First-principles data

formula  space group  case  experiment  functional  remark  result
RbCaH3  Pm-3m  Y substituting for Ca, 12.5% Y  -  LDA  -  calculated largest gap near EF 2.524 eV; calculated gap between the highest occupied and lowest unoccupied levels 0.000 eV
Fr2ScInCl6  Fm-3m  -  -  HSE06  -  calculated largest gap near EF 3.722 eV; calculated gap between the highest occupied and lowest unoccupied levels 3.722 eV
trigonal Al4Ga4Se5Te3  P3m1  -  -  rVV10  -  calculated largest gap near EF 0.528 eV; calculated gap between the highest occupied and lowest unoccupied levels 0.528 eV
tetragonal Ag2AlS4Tl  I-4  substitutional Zn impurity at the Ag site (Zn_Ag) (site 1 of 2), 1 in 8  -  HSE06  -  calculated largest gap near EF 1.418 eV; calculated gap between the highest occupied and lowest unoccupied levels 0.000 eV
Zn6S2Se3Te  Cm  -  -  vdW-DF-cx  -  calculated largest gap near EF 1.246 eV; calculated gap between the highest occupied and lowest unoccupied levels 1.246 eV
trigonal MgS5SeZn5  P3m1  neutral Zn-on-Mg antisite (Zn_Mg), 48-atom cell  -  HSE06  -  calculated largest gap near EF 2.679 eV; calculated gap between the highest occupied and lowest unoccupied levels 2.679 eV
orthorhombic Ba2O5W  Pnma  substitutional P impurity at the O site (P_O) (site 3 of 4), 1 in 20  undoped Ba2O5W (Pnma): band gap = 3.9 eV (powder, UV-vis diffuse reflectance)  B1WC  doubtful: a missing or small moment may come from starting with too little spin, or none  calculated largest gap near EF 1.286 eV; total magnetic moment per cell 0.000 μB; maximum spin magnetic moment on a single atom 0.000 μB
tetragonal AlGa4Sb5  I-4  neutral Al-on-Sb antisite (Al_Sb) (next to 4 Ga), 30-atom cell  Al0.2Ga0.8Sb (alloy, F-43m): band gap = 0.94 eV (300 K, cast ingot, p-type 8.6e17 to 2.8e18 cm-3, optical)  MGGAC  -  calculated largest gap near EF 1.335 eV; calculated gap between the highest occupied and lowest unoccupied levels 0.000 eV
orthorhombic BeTe2Zn  Pmn21  substitutional Sb impurity at the Te site (Sb_Te) (next to 3 Be and 1 Zn), 1 in 16  -  r2SCAN  -  calculated largest gap near EF 2.159 eV; calculated gap between the highest occupied and lowest unoccupied levels 0.000 eV
trigonal Pb6SSe2Te3  P3m1  substitutional P impurity at the Se site (P_Se) (site 2 of 2), 1 in 8  -  r2SCAN  -  calculated largest gap near EF 0.681 eV; calculated gap between the highest occupied and lowest unoccupied levels 0.000 eV
tetragonal Ag3AsS4  I-42m  -  -  RS-DDH  -  calculated largest gap near EF 1.400 eV; calculated gap between the highest occupied and lowest unoccupied levels 1.400 eV
cubic Ca3OSi  Pm-3m  neutral Si vacancy defect (Vac_Si), 40-atom cell  undoped Ca3OSi (Pnma): band gap = 0.87 eV (powder, diffuse reflectance)  HSE06  doubtful: the moment doesn't fit the electron count, so bands are partly filled on this k-mesh  calculated largest gap near EF 0.330 eV; calculated gap between the highest occupied and lowest unoccupied levels 0.000 eV; total magnetic moment per cell 1.5 μB; maximum spin magnetic moment on a single atom 0.024 μB
ScGaAl4N6  P3m1  -  -  PBE0  -  calculated largest gap near EF 4.781 eV; calculated gap between the highest occupied and lowest unoccupied levels 4.781 eV
monoclinic GaLaSe2  Pm  -  -  HSE06  -  calculated largest gap near EF 0.809 eV; calculated gap between the highest occupied and lowest unoccupied levels 0.809 eV
Sr2CuO2At  R-3m  Cd substituting for Cu, 1 in 4  -  r²SCAN+rVV10  -  calculated largest gap near EF 1.518 eV; calculated gap between the highest occupied and lowest unoccupied levels 0.000 eV
tetragonal Hg2S4Si  I-4  neutral S-on-Hg antisite (S_Hg) (site 2 of 2), 35-atom cell  -  HSE06  -  calculated largest gap near EF 2.059 eV; calculated gap between the highest occupied and lowest unoccupied levels 2.059 eV
Ra2MgSb2  Ibam  neutral Mg vacancy, 30-atom cell  -  LDA  -  calculated largest gap near EF 0.795 eV; calculated gap between the highest occupied and lowest unoccupied levels 0.000 eV
In2Te3  P1  Sn substituting for In (4-fold site), 1 in 14  undoped In2Te3 (F-43m): band gap = 1.2 eV  HSE06+D3(BJ)  doubtful  calculated largest gap near EF 0.499 eV
NaYO2  C2/c  neutral Li interstitial, 32-atom cell  -  HSE06  -  calculated largest gap near EF 5.808 eV; calculated gap between the highest occupied and lowest unoccupied levels 0.000 eV
rhombohedral CaO3Sn  R-3  substitutional Cd impurity at the Sn site (Cd_Sn), 1 in 6  undoped CaO3Sn (R-3): band gap = 4.4 eV (powder, optical absorption)  HSE06  -  calculated largest gap near EF 2.807 eV; calculated gap between the highest occupied and lowest unoccupied levels 1.198 eV; total magnetic moment per cell 2 μB; maximum spin magnetic moment on a single atom 0.292 μB
thortveitite-type Ge2In2O7  C2/m  substitutional Rh impurity at the Ge site (Rh_Ge), 1 in 8  undoped Ge2In2O7 (C2/m): band gap = 4.43 eV  HSEsol  -  calculated largest gap near EF 2.283 eV; calculated gap between the highest occupied and lowest unoccupied levels 2.283 eV; total magnetic moment per cell 1 μB; maximum spin magnetic moment on a single atom 0.540 μB
orthorhombic CuO3Si  Pmma  substitutional Li impurity at the Si site (Li_Si), 25% Li  undoped CuO3Si (dehydrated dioptase, R-3): band gap = 3.52 eV (powder, 300 K, UV-VIS reflectance)  rVV10  not the ground state  calculated largest gap near EF 2.241 eV; calculated gap between the highest occupied and lowest unoccupied levels 0.000 eV
Ga2AlN3  Pm  -  Ga2AlN3 (alloy, P63mc): band gap = 4.09 eV (film, photoluminescence peak)  r²SCAN+rVV10  -  calculated largest gap near EF 2.880 eV; calculated gap between the highest occupied and lowest unoccupied levels 2.880 eV
beta-MoSi2  -  substitutional Sn impurity at the Si site (Sn_Si), 16.7% Sn  -  HISS  -  calculated largest gap near EF 0.495 eV; calculated gap between the highest occupied and lowest unoccupied levels 0.495 eV